Computed values

| Crystal | Space group | Case | Theory | Remark | Result | experiment |
|---|---|---|---|---|---|---|
| ordered Mg0.5Zn0.5O | P-4m2 | +0.75% biaxial strain in the (001) plane | PBE+U+D3(BJ) | - | mean electronic relative permittivity 3.718 | - |
| LiF | F-43m | - | GGA-PBE | - | mean electronic relative permittivity 1.844; long-wavelength refractive index (mean over directions) 1.358; birefringence (extraordinary less ordinary index) 0.000 | LiF (Fm-3m): electronic permittivity = 1.92 (square of refractive index), refractive index = 1.327 (at 5000 nm) |
| Al2GaN3 | P3m1 | - | revPBE | - | mean electronic relative permittivity 4.859; long-wavelength refractive index (mean over directions) 2.204; birefringence (extraordinary less ordinary index) 0.041 | Al2GaN3 (alloy, P63mc): refractive index = 2.211 (film, along c, prism coupling at 632.8 nm) |
| zinc-blende AgCl | - | - | PBE+D3(BJ) | doubtful | mean electronic relative permittivity 3.792 | AgCl (NaCl type, Fm-3m): electronic permittivity = 4.01 |
| LiOH | R3m | -4.5% uniaxial strain along [0001] | DFT-LDA | - | mean electronic relative permittivity 2.650 | - |
| TlAsI4 | Cmmm | on the lattice of TlSbI4 | GGA-PBEsol | doubtful | mean electronic relative permittivity 8.021 | - |
| BeZnO2 | P3m1 | - | GGA-PBEsol | - | mean electronic relative permittivity 3.921 | - |
| CuAu-ordered Ga0.5In0.5P | P-4m2 | - | GGA-PBEsol | doubtful | mean electronic relative permittivity 11.32; long-wavelength refractive index (mean over directions) 3.364 | - |
| AlAs | - | - | GGA-PBEsol | - | mean electronic relative permittivity 9.597 | electronic permittivity = 8.2 (zinc-blende) |
| ordered CdCl1.5Br0.5 | P-6m2 | - | r²SCAN | - | mean electronic relative permittivity 3.291 | - |
| ordered AlAs0.5Sb0.5 | P-4m2 | - | GGA-PBE | doubtful | mean electronic relative permittivity 11.11; long-wavelength refractive index (mean over directions) 3.334 | - |
| Cd6S5Se | P3m1 | - | GGA-PBEsol | doubtful | mean electronic relative permittivity 6.851; long-wavelength refractive index (mean over directions) 2.618 | - |
| W3MoS7Se | P3m1 | +1% biaxial strain in the (0001) plane | PBE+D3(BJ) | doubtful | mean electronic relative permittivity 12.29 | - |
| ordered Sn0.5Ge0.5O2 | Cmmm | -1.5% uniaxial strain along [010] | GGA-PBE | doubtful | mean electronic relative permittivity 4.811 | - |
| KSr2AsI2 | P-6m2 | - | GGA-PBEsol | doubtful | mean electronic relative permittivity 5.265; long-wavelength refractive index (mean over directions) 2.295 | - |
| zinc-blende GaN | F-43m | -0.75% biaxial strain in the (001) plane | PBE+D3(BJ) | - | mean electronic relative permittivity 6.054; long-wavelength refractive index (mean over directions) 2.461 | unstrained GaN (sphalerite, F-43m): refractive index = 2.3 (298 K, average between LO phonon and gap (n infinity)); unstrained GaN (zinc blende, F-43m): electronic permittivity = 5.35 (single crystal, 300 K) |
| Cu3TeS3Cl | R3m | +1% biaxial strain in the (11-20) plane, other dimensions held | GGA-PBE | doubtful | mean electronic relative permittivity 10.29; long-wavelength refractive index (mean over directions) 3.208 | - |
| MgO | - | +3% biaxial strain in the (111) plane, other dimensions held | GGA-PBEsol | - | mean electronic relative permittivity 3.250; long-wavelength refractive index (mean over directions) 1.803; birefringence (extraordinary less ordinary index) -0.012 | unstrained MgO (Fm-3m): electronic permittivity = 3.01, refractive index = 1.74 (mean index) |
| InP | P63mc | at 10 GPa | GGA-PBE | doubtful | mean electronic relative permittivity 9.730 | InP (cubic, F-43m) at ambient pressure: electronic permittivity = 9.61 |
| ordered AlAs0.75P0.25 | P-43m | - | GGA-PBEsol | doubtful | mean electronic relative permittivity 9.255; long-wavelength refractive index (mean over directions) 3.042 | - |
| CsRbFCl | P4mm | +1.5% uniaxial strain along [110], other dimensions held | GGA-PBE | - | mean electronic relative permittivity 2.164; long-wavelength refractive index (mean over directions) 1.471 | - |
| AlB2N2P | P3m1 | - | GGA-PBEsol | doubtful | mean electronic relative permittivity 6.765; long-wavelength refractive index (mean over directions) 2.601 | - |
| greenockite (CdS) | - | - | GGA-PBE | doubtful | mean electronic relative permittivity 6.107; long-wavelength refractive index (mean over directions) 2.471 | electronic permittivity = 5.2 (wurtzite, averaged), refractive index = 2.529 (wurtzite) |
| GaP | - | - | GGA-PBE | - | mean electronic relative permittivity 10.65; long-wavelength refractive index (mean over directions) 3.264; birefringence (extraordinary less ordinary index) 0.000 | electronic permittivity = 9.1 (300 K), refractive index = 3.452 (zincblende, about 540-590 nm where possible) |